wurtzite CdS (space group P63mc) (+2% uniaxial strain along [11-20]) was studied in PBEsol, where its atomic volume equals 24.9 Å³/atom. In the lab, unstrained CdS (P63mc) shows a volume of 25.12 Å³/atom (diffraction).
ScRhNi2 (space group P4/mmm) was studied in PBEsol (remark: without LO-TO splitting), where its highest Γ-point phonon frequency equals 275 cm⁻¹.
Within PBEsol, Mg2 Sc1 Y3 (space group P4/mmm) is found to have a mean density of states in a window of roughly ±0.2 eV centred on EF of 1.455 states/eV per atom, a Hill-averaged shear modulus GH of 20.50 GPa, a Hill-averaged Young's modulus of 53.14 GPa, an elastic constant C11 of 63.19 GPa, an elastic constant C12 of 33.01 GPa and an elastic constant C13 of 39.45 GPa.
Within MACE-MPA-0 (machine-learned potential), Hf1 Nb5 (space group Cmmm) (at 7.5 GPa) (remark: without LO-TO splitting) is found to have a highest Γ-point phonon frequency of 217 cm⁻¹.
Ga2 In1 P3 (space group P3m1) (+0.8% biaxial strain in the (0001) plane) was studied in DD-PBE0, where its calculated lowest direct bandgap equals 1.441 eV.
Within PET-OMat-S (machine-learned potential), Ag1 Ti1 Zr1 (space group I4mm) (+2% uniaxial strain along [100]) is found to have an atomic volume of 19.5 Å³/atom.
Within PBEsol, NbWGe2Si2 (space group P4mm) is found to have a bulk resistivity at room temperature of 17.2 μΩ·cm.
Within r²SCAN, Cd7 S2 Se3 Te2 (space group R3m) is found to have an E_f of -0.69 eV atom⁻¹.